DFT results

When silver iodide (AgI) [P3221, trigonal] is calculated with DD-r2SCANH with spin-orbit coupling, the theoretical band gap is 2.4 eV. When AgI (cubic) is measured, the band gap is 2.8 eV.

When NaMo3Tc3Te3Se5 [R3, rhombohedral] is calculated with r2SCAN+rVV10, the theoretical band gap is 0.8 eV.

We ran r2SCAN+rVV10 on SrSnS2 [Pm, monoclinic] and found that its theoretical band gap is 0.8 eV.

We ran HSE06 on K4Tl8La4SeS11 [Pm] and found that its theoretical band gap is 2.2 eV.

When NaF2 [I4/mmm] is calculated with HSE06, the theoretical band gap is 3.5 eV.

We ran HSE06 on Tl3BiF6 [P21/c, monoclinic] and found that its theoretical band gap is 4.2 eV.

We ran HSE06 on CaSn2O5 [Cmcm, orthorhombic] and found that its theoretical band gap is 3.3 eV.

We ran HSE06 on CaTiTeO6 [P312] and found that its theoretical band gap is 4.4 eV.

When Ca2LuO2N [I4/mmm] is calculated with DD-r2SCANH with spin-orbit coupling, the theoretical band gap is 2.5 eV.

We ran r²SCAN on MgAl3Si5 [P-43m, cubic] and found that its theoretical band gap is 0.0 eV.

We ran HSE06 on BaZn(CO3)F2 [P63/m, hexagonal] and found that its theoretical band gap is 7.0 eV.

We ran an optimally tuned hybrid with spin-orbit coupling on HgAsP [R3m] and found that its theoretical band gap is 0.9 eV.

When AlVWO6 [Pbcn, orthorhombic] is calculated with r2SCAN+U, the theoretical band gap is 1.3 eV.

We ran HSE06 on ordered Mg0.5Cd0.5S [P-4m2, tetragonal] and found that its theoretical band gap is 3.1 eV.

We ran HSE06 on CsSbTe4 [P-1] and found that its theoretical band gap is 1.0 eV.

When Zn4Sn2SeS3Cl8 [P2/c, monoclinic] (start: r²SCAN) is calculated with GW (G0W0 from r2SCAN), the theoretical band gap is 2.8 eV.

We ran DD-RSH-CAM with spin-orbit coupling on AlRhO3 [C2/m, monoclinic] and found that its theoretical band gap is 4.8 eV.

When silver sulfide (Ag2S) [Pn-3m, cubic] is calculated with HSE06, the theoretical band gap is 2.7 eV. Experimentally, Ag2S (P21/c) has a band gap of 0.92 eV (powder, diffuse reflectance spectroscopy).

We ran an optimally tuned hybrid on Sc3Al5O12 [Ia-3d, cubic] and found that its theoretical band gap is 7.1 eV.

We ran HSE06+D3 on NaGeTaO5 [C2/c, monoclinic] and found that its theoretical band gap is 5.2 eV.

When calcium metaborate(II) is calculated with HSE06, the theoretical band gap is 7.9 eV.

We ran r2SCANh on TiGeWO6 [Cc, monoclinic] and found that its theoretical band gap is 2.0 eV.

When NaHgCdInTe4 [I-4, tetragonal] is calculated with r²SCAN, the theoretical band gap is 0.8 eV.

We ran HSE06 on Sc3IrO6 [R-3, rhombohedral] and found that its theoretical band gap is 3.9 eV.